DFT results

crystal, space group, system, theory, remark, theoretical largest eigenvalue gap in the neighborhood of the Fermi level [eV], theoretical E_LUMO − E_HOMO [eV], lab value
ScBi2FeO6, "R3, No. 146", "Mn on the Fe site, 1 in 4", PBEsol, not the ground state, 0.531, 0.039, -
β-silicon nitride, -, "O on the N site (site 1 of 2), 1 in 24", PBE, -, 3.989, 0.000, undoped Si3N4 (amorphous): band gap 5.0 eV (approximate value)
Ba2ZrSnO6, "P4/mmm, No. 123", "Bi on the Zr site, 1 in 4", r2SCAN, "doubtful: the moment doesn't fit the electron count, so bands are partly filled on this k-mesh", 0.863, 0.000, "undoped BaZr0.5Sn0.5O3 (alloy, Pm-3m): band gap 4.2 eV (UV-vis diffuse reflectance at room temperature)"
Al4TeSeS2, P3m1, "neutral S-on-Te antisite, 72-atom cell", r2SCAN+D3(BJ), -, 1.113, 1.113, -